crystal; space group; case; functional; remark; result; experimental value
tungsten molybdenum rhenium sulfide W₂MoReS₈; P3m1; at 4 GPa; GFN1-xTB (tight binding); doubtful: it relaxed to a cell whose proportions differ from the given one's by over 8%; density of states within about 0.4 eV of the Fermi level 0.229 states/eV per atom; -
Ni; Fm-3m; -; r2SCAN meta-GGA; -; net magnetic moment 0.7 μB per atom; saturation moment per atom = 0.6 μB (bulk)
HfZr2Ti2N5; Immm; -1% biaxial strain in the (001) plane; PET-OMat-S (machine-learned potential); -; "energy relative to the unstrained cell 3.340 meV/atom; mean in-plane stress, positive in tension -4.870 GPa"; -
L12 TiPt3; Pm-3m; -; DFT (PBE); -; volume 15 Å³ per atom; volume = 14.80 Å³/atom (diffraction)
indium iodide InI; F4̄3m; -; r2SCAN meta-GGA; -; formation energy -0.5 eV per atom; InI (Cmcm): formation enthalpy = -116.3 kJ/mol (298 K)
platinum thallium sulfide Pt₂TlS₃; P3̄m1; +0.75% biaxial strain in the (0001) plane; SevenNet-l3i5 (machine-learned potential); -; volume 23 Å³ per atom; -
sodium lanthanum tin oxide NaLaSn₂O₆; C2/m; -; MACE-MPA-0 (machine-learned potential); -; lowest optical phonon at the zone centre (negative if imaginary) 40.67 cm⁻¹; -
lithium zirconium tungsten oxide Li₂ZrWO₆; R3; -1.5% biaxial strain in the (0001) plane; HSE06@PBE; -; computed band gap 5.0 eV; -
cubic PbF₂; -; -1.5% biaxial strain in the (111) plane; DFT (PBEsol); -; "lattice constant a 5.868 Å; density 8.068 g/cm³; mean distance to the nearest neighbour 2.530 Å; shortest distance from F to its first shell of neighbours 2.530 Å; longest distance from F to its first shell of neighbours 2.572 Å; strain normal to the (111) plane 1.758 %"; "unstrained PbF2 (fluorite, Fm-3m): density = 7.79 g/cm³ (300 K, X-ray density); unstrained PbF2 (β, fluorite, Fm-3m): a = 5.93 Å (298 K)"
intermetallic ZrLiPb₂; P4/nmm; -; PET-MAD-S 1.6 (machine-learned potential); -; bulk modulus 58 GPa; -
GeSn3O4; -; sheet; vdW-DF-cx; doubtful; ionization potential 5.0 eV; -
intermetallic Gd₅Ni₂Al₂; Pbam; -; PBE+U; -; formation energy -0.4 eV per atom; -